DFT results

trigonal As₅AlN₃P₃ in P3m1 by HSE06 hybrid DFT (remark: without LO-TO splitting) => ω_max(Γ) 716 cm⁻¹
trigonal yttrium hafnium nitride (YHf₂N₃) in P3̄m1, -1% [0001] uniaxial strain by HSE06 hybrid DFT (remark: without LO-TO splitting) => ω_max(Γ) 537 cm⁻¹
orthorhombic intermetallic Au₅Ag in Cmmm, +1% strain along the [010] axis, no transverse cell relaxation by EAM (force field) (remark: without LO-TO splitting) => ω_max(Γ) 140 cm⁻¹
trigonal indium gallium phosphide (InGa₅P₆) in P3m1 by MACE-MPA-0+D3(BJ) (machine-learned potential) (remark: without LO-TO splitting) => ω_max(Γ) 374 cm⁻¹
beta-Mg₂Si, biaxially strained by -2% in the (111) plane by N12 (remark: without LO-TO splitting) => ω_max(Γ) 335 cm⁻¹; vs experiment: unstrained Mg2Si (Fm-3m): highest zone-centre phonon 267 cm⁻¹ (at 300 K)
tetragonal ordered In₀.₄Ga₀.₂Al₀.₄N in I4̄m2 by DFT (PBEsol) (remark: without LO-TO splitting) => ω_max(Γ) 712 cm⁻¹
WC-type ZrTe by DFT (PBEsol) (remark: without LO-TO splitting) => ω_max(Γ) 211 cm⁻¹
Mn3V2O8 in P-1 by HSE06 hybrid DFT (remark: without LO-TO splitting) => ω_max(Γ) 909 cm⁻¹
hexagonal NaBrF₂ in P6₃/mmc, lattice fixed to that of NaClF₂ by r2SCAN meta-GGA (remark: without LO-TO splitting) => ω_max(Γ) 550 cm⁻¹
tetragonal ordered BeS₀.₅Se₀.₅ in P4̄m2 by PET-OMat-S+D3(BJ) (machine-learned potential) (remark: without LO-TO splitting) => ω_max(Γ) 642 cm⁻¹
tetragonal intermetallic WIr₂Cu in I4/mmm by MACE-MPA-0 (machine-learned potential) (remark: without LO-TO splitting) => ω_max(Γ) 200 cm⁻¹
In7PAs6 in R3m, -2% uniaxial strain along [11-20] by SevenNet-0+D3(BJ) (machine-learned potential) (remark: without LO-TO splitting) => ω_max(Γ) 313 cm⁻¹